Compound  Space group  Method  Cell volume per atom [Å³/atom]  experiment
Mn₂O₆SbV  R3  r2SCAN  11.4  -
Sr2MnPdSi  Cmcm  r2SCAN  25.1  -
CoFe₂  I4/mcm  PBE  12.2  -
Cd₂MnO₆U  R3  r²SCAN+U  13.6  -
RbGdTe4  P4/nbm  r²SCAN+rVV10  35.4  volume = 35.29 Å³/atom (diffraction)
AsBr₄GeH₃  P1  r²SCAN+D4  25.1  -
GdIIn  P-3m1  r²SCAN+rVV10  33.3  -
Na2SiO3  Cmc21  r²SCANh  12.7  volume = 12.58 Å³/atom (diffraction)
EuY3In4  I4/mmm  r2SCAN  27.3  -
I₄LiLu  P2/c  r2SCAN  38.7  -
AuNaPd₂Sb  P4/nmm  PBE  21.1  -
ClKO₃Si  R3m  r²SCAN+rVV10  19.8  -